{"compound": "tetragonal ordered In0.5Al0.5P", "space_group": "I-42d", "system": "biaxial ε_∥ = +3%, (001) plane", "method": "MS-PBEl", "total energy per atom referenced to zero strain [meV/atom]": 13.42, "half-trace of the in-plane stress tensor (compression negative) [GPa]": 3.036}
{"compound": "In2Ge2ScGaTe6", "space_group": "C2", "method": "PET-MAD-S 1.6 (machine-learned potential)", "lowest zone-center optical phonon frequency (negative if imaginary) [cm⁻¹]": -63.81}
{"compound": "YAgSi", "space_group": "P63mc", "method": "DFT (PBEsol)", "basal-plane ρλ [10⁻¹⁶ Ω m²]": 52.75, "ρ × λ parallel to the c axis [10⁻¹⁶ Ω m²]": 110.1, "VRH Poisson's ratio": 0.257, "v_L (polycrystal) [km s⁻¹]": 5.241, "aggregate shear-wave velocity V_S [km s⁻¹]": 2.997, "Debye characteristic temperature from elastic data [K]": 366.7}
{"compound": "hexagonal AlAgTi", "space_group": "P6_3/mmc", "method": "HSE06 hybrid DFT", "ΔE_f [eV atom⁻¹]": -0.14}
{"compound": "orthorhombic PtCo", "space_group": "Pmma", "experiment": "PtCo (P4/mmm): formation enthalpy = -25 kJ/mol (thermochemical compilation)", "method": "RPA@PBEsol", "remark": "doubtful: it includes the strain energy of another functional's geometry", "ΔE_f [eV atom⁻¹]": -0.16}
{"compound": "AgBO2", "space_group": "C2/m", "method": "MACE-MPA-0 (machine-learned potential)", "bulk modulus B_0 [GPa]": 54}
{"compound": "monoclinic BiCaS2Cl", "space_group": "C2/m", "method": "SevenNet-l3i5 (machine-learned potential)", "bulk modulus B_0 [GPa]": 24}
{"compound": "trigonal WZrSe2Te2", "space_group": "P3m1", "method": "rSCAN", "electronic DOS in a window of about ±0.2 eV centered on the Fermi energy [states/eV per atom]": 0.303}
{"compound": "rhombohedral Cd2SrAs2", "space_group": "R-3m", "method": "DFT (PBEsol)", "volume [Å³ per atom]": 25.7}
{"compound": "tetragonal AgCd2BaSi", "space_group": "I4mm", "method": "DFT (PBEsol)", "intrinsic resistivity at 300 K [μΩ·cm]": 17.4}
{"compound": "Sr2MnSnO6", "space_group": "I4/m", "method": "DFT (PBEsol)", "volume [Å³ per atom]": 12.0}
{"compound": "C54 titanium disilicide", "system": "biaxial ε_∥ = +1.6%, (100) plane", "experiment": "unstrained TiSi2 (Fddd): band gap = 0 eV (a metal, no gap)", "method": "r2SCAN meta-GGA", "calculated band-gap energy [eV]": 0.00}
{"compound": "trigonal Mg4SiGeO8", "space_group": "P3m1", "method": "DFT (PBEsol)", "bulk modulus B_0 [GPa]": 115}
{"compound": "tetragonal BiY2O2", "space_group": "I4/mmm", "system": "biaxial ε_∥ = +1.2%, (100) plane", "method": "HSE06 hybrid DFT", "remark": "without LO-TO splitting", "highest-frequency Γ mode without LO–TO splitting [cm⁻¹]": 538}
{"compound": "W2TiAl", "space_group": "P42/mmc", "method": "PET-OMAD-S (machine-learned potential)", "bulk modulus B_0 [GPa]": 194}
{"compound": "cubic CoW3", "space_group": "Pm-3n", "method": "r2SCAN meta-GGA", "volume [Å³ per atom]": 14.7}
{"compound": "monoclinic Ga2Fr2P2O", "space_group": "C2/m", "system": "in the unit cell of Fr2Ga2As2O", "method": "PET-MAD-S 1.6 (machine-learned potential)", "lowest zone-center optical phonon frequency (negative if imaginary) [cm⁻¹]": 35.99}
{"compound": "rhombohedral NiBaSi2", "space_group": "R3m", "method": "r2SCAN meta-GGA", "ab-plane electron-phonon resistivity at 300 K [μΩ·cm]": 31.15, "phonon-induced electrical resistivity in the c direction at 300 K [μΩ·cm]": 101.6, "electron-phonon coupling parameter": 0.410, "electron mean free path at 300 K [nm]": 6.304}
{"compound": "orthorhombic PdKCsCl4", "space_group": "Pmmm", "system": "biaxial ε_∥ = +1.5%, (001) plane", "method": "DFT (PBEsol)", "static relative permittivity": 5.4}
{"compound": "monoclinic Ga2Ag2SeTe3", "space_group": "C2", "method": "MACE-MPA-0 (machine-learned potential)", "bulk modulus B_0 [GPa]": 39}
{"compound": "tetragonal InMoCa2N", "space_group": "P4/mmm", "method": "DFT (PBEsol)", "calculated band-gap energy [eV]": 0.00}
{"compound": "tetragonal ordered Sc0.8In0.2N", "space_group": "I4/m", "method": "PET-OMAD-S (machine-learned potential)", "Hill shear modulus [GPa]": 134.6, "Hill-averaged Young's modulus [GPa]": 328.9, "C11 [GPa]": 366.5, "C12 [GPa]": 111.9, "C13 [GPa]": 113.4, "C33 [GPa]": 362.4}
{"compound": "MgCdAg2", "space_group": "Fm-3m", "method": "vdW-DF-cx", "electronic DOS in a window of about ±0.2 eV centered on the Fermi energy [states/eV per atom]": 0.260, "average v_F [10⁵ m/s]": 13.89}
{"compound": "monoclinic ZrHfMg2N4", "space_group": "P2/m", "system": "biaxial ε_∥ = +3.6%, (010) plane", "method": "DFT (PBEsol)", "volume [Å³ per atom]": 11.9}
{"compound": "In4Sb3As", "space_group": "Pm-3m", "method": "HSE06 hybrid DFT", "volume [Å³ per atom]": 26.8}
{"compound": "YPt2Ag", "space_group": "I4/mmm", "method": "DFT (PBEsol)", "intrinsic resistivity at 300 K [μΩ·cm]": 9.1}
{"compound": "orthorhombic Al5GaP6", "space_group": "C222", "method": "TASK", "calculated min. direct gap [eV]": 2.492}
{"compound": "trigonal AlHgSI", "space_group": "P3m1", "method": "r2SCAN+D3(BJ)", "hole conductivity effective mass (directional harmonic mean) [m_0]": 0.582}
{"compound": "tetragonal In3BP4", "space_group": "P-4m2", "method": "revTPSS", "calculated min. direct gap [eV]": 0.232}
{"compound": "rhombohedral HgCa2I4", "space_group": "R-3m", "method": "DFT-LDA", "lowest zone-center optical phonon frequency (negative if imaginary) [cm⁻¹]": 22.18}
{"compound": "trigonal Be3Cd3S2Se4", "space_group": "P3m1", "method": "r2SCAN+D3(BJ)-ATM", "lowest zone-center optical phonon frequency (negative if imaginary) [cm⁻¹]": 24.91, "average high-frequency dielectric constant": 5.833, "polarization-averaged long-wavelength refractive index": 2.415}
{"compound": "wurtzite InN", "space_group": "P63mc", "system": "-4.5% biaxial strain in the (10-10) plane", "experiment": "unstrained InN (wurtzite, P63mc): band gap = 0.67 eV (300 K)", "method": "r2SCAN meta-GGA", "remark": "doubtful: the gap is so narrow that the bands may be crossed or inverted", "calculated band-gap energy [eV]": 0.08}